DFT results

With MACE-MPA-0 (machine-learned potential), we obtain for FeRuBi2O6 in R3 (remark: doubtful: the cell's symmetry or starting geometry may have kept it from a lower structure) an atomic volume of 13 Å^3/atom.
Calculations on ε-TaN in P-62m (+1.5% biaxial strain in the (0001) plane) with AM05 yield an atomic volume of 11 Å^3/atom. When unstrained TaN (P-62m) is measured, the volume is 11.34 Å³/atom (diffraction).
Calculations on Ni3IrGe2Si2 in Pm (+1.5% biaxial strain in the (100) plane) with PBEsol yield a lattice parameter a of 5.192 Å, a b of 3.463 Å, a length of lattice vector c of 5.932 Å, a density ρ of 8.870 g/cm^3, a ⟨d_NN⟩ of 2.337 Å and a shortest Ge–neighbor distance in the first coordination shell of 2.355 Å.
Calculations on BiY3O4Se2 in Amm2 (+0.5% biaxial strain in the (010) plane) with PBE0@PBE yield a calculated smallest direct gap of 3.719 eV.
Calculations on a sheet of Sb4S3Se3 (-1% biaxial strain in its plane) with PBEsol yield a calculated bandgap of 1.0 eV.
With PBE, we obtain for Ti2ZrBa3O9 in Amm2 (+3% biaxial strain in the (100) plane, other dimensions held) (remark: doubtful) an energy difference ΔE with respect to the unstrained lattice of 15.04 meV atom⁻¹.
Calculations on NiK2Cl4 in P4/mmm with PBEsol (remark: doubtful) yield an electron band mass of 1.34 m_e.
Calculations on GaHgTe2 in R-3m (on the lattice of InGaTe2) with PBEsol yield a ⟨d_NN⟩ of 2.954 Å and a ⟨d_NN⟩ (Hg site, 6-fold coordination) of 3.077 Å.
Calculations on PbAg2GeTe4 in Ama2 (-2.4% biaxial strain in the (001) plane) with TPSS yield an atomic volume of 31 Å^3/atom.
Calculations on Hg4SSeTe2 in P3m1 (+2.4% uniaxial strain along [0001], other dimensions held) with r²SCAN yield an energy difference ΔE with respect to the unstrained lattice of 4.221 meV atom⁻¹ and a σ_uniaxial (tensile > 0) of 1.790 GPa.
Calculations on Mn8LiO16 in P1 with PBE+U yield a formation energy of -1.9 eV per atom.
With PET-OMat-S (machine-learned potential), we obtain for AlNb2C MAX phase (-0.75% biaxial strain in the (0001) plane) an atomic volume of 15 Å^3/atom.
Calculations on orthorhombic MgGeN2 in Pna21 with r2SCAN+rVV10 yield a hole effective mass (harmonic mean over directions) of 0.602 m_e.
With PBE+D3(BJ), we obtain for I-AuBr in I41/amd a calculated bandgap of 1.7 eV.
With LDA, we obtain for rhombohedral perovskite NbKO3 an atomic volume of 12 Å^3/atom. As measured, NbKO3 (P4mm) has a volume of 12.98 Å³/atom (diffraction).
With PBEsol, we obtain for TaZrPb2O6 in P4/mmm (at 4 GPa) an atomic volume of 13 Å^3/atom.
With LDA, we obtain for Pb2SnI6 in P-3m1 a lowest optical-branch frequency at the BZ center (negative for an imaginary mode) of 19.61 cm-1.
With LAK, we obtain for NbW3Ta2 in Cmm2 a density of states N(E) averaged over approximately E_F ± 0.2 eV of 0.706 states/eV per atom.
Calculations on Hg2Ca3 in P4/mbm with r²SCAN yield a formation energy of -0.5 eV per atom. Experiment gives it a formation enthalpy of -239 kJ/mol, or -0.496 eV/atom (298 K, Knudsen effusion mass spectrometry).
With PBE, we obtain for Co in Fm-3m an atomic volume of 11 Å^3/atom. In the lab, it shows a volume of 11.13 Å³/atom (diffraction).
Calculations on HfRh3 in Pm-3m with PBE yield a formation energy of -0.7 eV per atom.
With LDA, we obtain for Sn4S5Se3 in Cm (-2% biaxial strain in the (001) plane) (remark: doubtful) a hole effective mass (harmonic mean over directions) of 0.624 m_e.
Calculations on TaBiSr2O6 in I4/m with SevenNet-0 (machine-learned potential) yield a lowest optical-branch frequency at the BZ center (negative for an imaginary mode) of -128.0 cm-1.
Calculations on NiCaBO4 in Ccc2 with PBE+U yield an atomic volume of 14 Å^3/atom.
Calculations on InB5P6 in Amm2 with optB88-vdW (remark: doubtful: it includes the strain energy of another functional's geometry) yield a formation energy of 0.2 eV per atom.
Calculations on MgCd2SeTe2 in Cm (+3% uniaxial strain along [010], other dimensions held) with PBEsol yield an energy difference ΔE with respect to the unstrained lattice of 5.209 meV atom⁻¹ and a σ_uniaxial (tensile > 0) of 1.861 GPa.
Calculations on NiCoO2 in R-3m with SevenNet-0 (machine-learned potential) yield an atomic volume of 10 Å^3/atom.
With PBE, we obtain for Pt4S3Se5 in P3m1 (remark: doubtful: it includes the strain energy of another functional's geometry) a formation energy of -0.3 eV per atom.
With MACE-MPA-0 (machine-learned potential), we obtain for RuFeNiSi6 in Imm2 a B_0 of 155 GPa.
Calculations on In2Ni3PBr in R3m with LDA yield a formation energy of -0.3 eV per atom.
With GW (G0W0@PBEsol), we obtain for AlGa3N4 in P-43m (+1% uniaxial strain along [111]) a calculated bandgap of 3.3 eV. Experimentally, AlGa3N4 (alloy, P63mc) has a band gap of 3.95 eV (film, 106 nm, 300 K, spectroscopic ellipsometry).
Calculations on wurtzite AlN in P63mc (+2% uniaxial strain along [11-20]) with GW (G0W0@PBE) yield a calculated smallest direct gap of 5.643 eV. In the lab, unstrained AlN (P63mc) shows a band gap of 6.23 eV (300 K).